DFT results

According to HSE06, Tl2Mn(H2P2O7)2·2H2O (space group P-1) has a calculated smallest direct band-gap energy Eg,dir of 5.08 eV and a calculated energy gap including spin-orbit interaction of 4.70 eV.
According to HSE06, CeCsP2S6 (space group P21/c) has a calculated smallest direct band-gap energy Eg,dir of 3.86 eV.
At the HSE06 level, Sc2(TeO3)3 (space group P21/c) shows a calculated smallest direct band-gap energy Eg,dir of 4.74 eV and a calculated energy gap including spin-orbit interaction of 4.65 eV.
At the HSE06 level, Sn2Zn3O7 (space group Cmc21) shows a calculated smallest direct band-gap energy Eg,dir of 2.99 eV, a calculated energy gap including spin-orbit interaction of 2.99 eV and a calculated lowest direct energy gap with spin–orbit effects of 2.99 eV.
According to HSE06, SnVO5P (space group P-1) has a calculated smallest direct band-gap energy Eg,dir of 2.37 eV and a calculated energy gap including spin-orbit interaction of 2.27 eV.
At the HSE06 level, Au2SrO4 (space group I41/a) shows a calculated smallest direct band-gap energy Eg,dir of 3.27 eV, a calculated energy gap including spin-orbit interaction of 3.14 eV and a calculated lowest direct energy gap with spin–orbit effects of 3.14 eV.
At the HSE06 level, BiLuRa2O6 (space group Fm-3m) shows a calculated smallest direct band-gap energy Eg,dir of 3.14 eV, a calculated energy gap including spin-orbit interaction of 3.08 eV and a calculated lowest direct energy gap with spin–orbit effects of 3.18 eV.
At the r2SCAN+rVV10 level, CsKLi2Se2 (space group P4mm) shows a calculated smallest direct band-gap energy Eg,dir of 2.87 eV.
According to HSE06, langbeinite-type Be3Ca2Cs2F12 has a calculated smallest direct band-gap energy Eg,dir of 9.43 eV and a calculated energy gap including spin-orbit interaction of 9.43 eV.
At the r2SCAN+rVV10 level, 12R-lead diiodide shows a calculated smallest direct band-gap energy Eg,dir of 2.59 eV and a calculated energy gap including spin-orbit interaction of 1.74 eV. Measurements on PbI2 (P-3m1) find a band gap of 2.34 eV (298 K). Measurements on PbI2 (hexagonal, P-3m1) find a band gap of 2.3 eV (300 K, direct).
According to GW (G0W0 from r2SCAN), tantalum(V) oxide (space group Cmcm) has a calculated smallest direct band-gap energy Eg,dir of 5.37 eV, a quasiparticle weight at the valence band maximum of 0.76, a quasi-particle pole strength at the conduction band bottom of 0.81, a calculated energy gap including spin-orbit interaction of 5.22 eV and a calculated lowest direct energy gap with spin–orbit effects of 5.35 eV. Measurements on Ta2O5 (Amm2) find a band gap of 4.0 eV (powder, diffuse reflectance).
At the r2SCAN+rVV10 level, C20H14N6PdS4 (space group P-1) shows a calculated smallest direct band-gap energy Eg,dir of 0.62 eV.
At the r2SCAN+rVV10 level, NdBr2F (space group R3m) (remark: 4f levels left out) shows a calculated smallest direct band-gap energy Eg,dir of 4.21 eV.
According to HSE06, palladium(II) diphosphate (space group C2/c) has a calculated smallest direct band-gap energy Eg,dir of 2.96 eV and a calculated energy gap including spin-orbit interaction of 2.84 eV.
At the r2SCAN level, VCuAgO4 (space group I-4) shows a calculated smallest direct band-gap energy Eg,dir of 0.88 eV.
At the HSE06 level, Cu2C3N3H3I2 (space group Cmc21) shows a calculated smallest direct band-gap energy Eg,dir of 2.16 eV, a calculated energy gap including spin-orbit interaction of 2.00 eV and a calculated lowest direct energy gap with spin–orbit effects of 2.00 eV.
According to HSE06, CeLi3Sb2 (space group P-3m1) has a calculated smallest direct band-gap energy Eg,dir of 0.91 eV.
At the HSE06 level, TcNiBi2O6 (space group P21/c) shows a calculated smallest direct band-gap energy Eg,dir of 2.87 eV.
According to HSE06, KVO9S2 (space group P212121) has a calculated smallest direct band-gap energy Eg,dir of 3.22 eV and a calculated energy gap including spin-orbit interaction of 3.22 eV.
According to GW (G0W0 from r2SCAN), normal spinel dimagnesium titanate has a calculated smallest direct band-gap energy Eg,dir of 7.42 eV, a quasiparticle weight at the valence band maximum of 0.77 and a quasi-particle pole strength at the conduction band bottom of 0.76.
According to HSE06, Ba4LaRu3O12 (space group Cm) has a calculated smallest direct band-gap energy Eg,dir of 1.64 eV.
At the r2SCAN+rVV10 level, C8H7FO2 (space group P21/c) shows a calculated smallest direct band-gap energy Eg,dir of 2.99 eV.
At the HSE06 level, TlTi2Cl8 (space group P-1) shows a calculated smallest direct band-gap energy Eg,dir of 0.27 eV.
At the HSE06 level, C13H17ClN4O4 (space group P21) shows a calculated smallest direct band-gap energy Eg,dir of 4.56 eV and a calculated energy gap including spin-orbit interaction of 4.38 eV.